Simulation summary

Ag2TiO3 (Imm2) was studied in r²SCAN+rVV10, where its atomic volume equals 12.2 Å^3/atom. When Ag2TiO3 (C2/c) is measured, the volume is 13.18 Å³/atom (diffraction).
Within r2SCAN meta-GGA, Os₃Ir₂Cu (P6̄m2) is found to have an atomic volume of 13.8 Å^3/atom.
Within r²SCAN+rVV10, Rb₂AgFeCl₆ (I4/m) is found to have an atomic volume of 25.4 Å^3/atom.
Within r2SCAN meta-GGA, GdScO3 (Pnma) is found to have an atomic volume of 12.5 Å^3/atom. In the lab, it shows a volume of 12.47 Å³/atom (diffraction).
Gd2SnS5 (Pbam) was studied in DFT (PBE), where its atomic volume equals 21.5 Å^3/atom. In the lab, Gd2SnS5 (Pbam) shows a volume of 20.85 Å³/atom (293 K, diffraction).
AlCr₅S₈ (F4̄3m) was studied in r2SCAN meta-GGA, where its atomic volume equals 18.2 Å^3/atom.
Fe₂CoIr (Fm3̄m) was studied in r²SCAN+rVV10, where its atomic volume equals 12.6 Å^3/atom.
GdPtCu₂Zn₂ (Imm2) was studied in r²SCAN+rVV10, where its atomic volume equals 14.9 Å^3/atom.
Ti₃CrC₄ (Pm3̄m) was studied in r2SCAN meta-GGA, where its atomic volume equals 9.8 Å^3/atom.
Within r2SCAN meta-GGA, LaMnRuGe₂ (P4/nmm) is found to have an atomic volume of 19.4 Å^3/atom.
Rb₂Pb₂O₅ (C2/m) was studied in r²SCAN+rVV10, where its atomic volume equals 17.2 Å^3/atom.
La₂Lu₄O₉ (C2/m) was studied in r2SCAN meta-GGA, where its atomic volume equals 14.2 Å^3/atom.
YbHf₂Ta₃Ge₃ (I4/mmm) was studied in r2SCAN meta-GGA, where its atomic volume equals 19.1 Å^3/atom.
Within rev-vdW-DF2, PdSeS (P2₁2₁2₁) is found to have an atomic volume of 20.5 Å^3/atom.
Within r2SCAN meta-GGA, Fe3Cr8S16 (C2/m) is found to have an atomic volume of 17.2 Å^3/atom.
OsVO₄ (I4₁md) was studied in r2SCAN meta-GGA, where its atomic volume equals 10.2 Å^3/atom.
Within r2SCAN meta-GGA, LaTcN₃ (C2/c) is found to have an atomic volume of 16.1 Å^3/atom.
Within HSE06 hybrid DFT, LiAcTeF₂ (R3̄m) is found to have an atomic volume of 20.3 Å^3/atom.
BiGaO₃ (Cm) was studied in r²SCAN+rVV10, where its atomic volume equals 12.8 Å^3/atom.
NbSiBr₇Cl (C2/m) was studied in r²SCAN+rVV10, where its atomic volume equals 33.5 Å^3/atom.
Bi₂MoO₅Br₂ (Amm2) was studied in optB86b-vdW, where its atomic volume equals 20.0 Å^3/atom.
Within r²SCAN+D4, As₈S₁₄ (P1̄) is found to have an atomic volume of 28.2 Å^3/atom.
LiPd4Zn3 (P4/mmm) (no spin) was studied in r2SCAN meta-GGA, where its atomic volume equals 13.7 Å^3/atom.
Within DFT (PBE), CsFe₂O₃(OH) (P2₁) is found to have an atomic volume of 18.5 Å^3/atom.